Q: What does GLLB-SC give for cubic double perovskite strontium aluminum tantalate (external pressure of 5 GPa)?
A: The calculated minimum direct energy gap is 6.337 eV.

Q: What does HSE06 hybrid DFT give for tetragonal BiAlCa2O6 [I4/m] (keeping the Sr2AlBiO6 lattice)?
A: The calculated minimum direct energy gap is 2.542 eV.

Task: estimate the TASK result for hexagonal TeAsI [P63mc].
Answer: calculated minimum direct energy gap 1.461 eV

Q: What does HSE06 hybrid DFT give for tetragonal MgCs2I2Cl2 [I4/mmm]?
A: The calculated minimum direct energy gap is 4.498 eV.

Q: What does HSE06 hybrid DFT give for RbNaLi2Te2 [P4mm]?
A: The calculated minimum direct energy gap is 2.662 eV.

Task: estimate the HSE06 hybrid DFT result for orthorhombic ordered Mg0.5Zn0.5O [Cmmm] ((001) biaxial strain, ε_∥ = +1.5%, ε_⊥ = 0).
Answer: calculated minimum direct energy gap 3.715 eV
Experimentally, Mg0.5Zn0.5O (alloy, P63mc) has a band gap of 4.5 eV (film).

Task: estimate the revPBE0+SOC result for rhombohedral Sn2Pb3S3Se2 [R3m] (external pressure of 2 GPa).
Answer: calculated minimum direct energy gap 0.891 eV

Task: estimate the DFT-LDA result for tetragonal ordered MgGe0.5Si0.5As2 [I-4].
Answer: calculated minimum direct energy gap 0.992 eV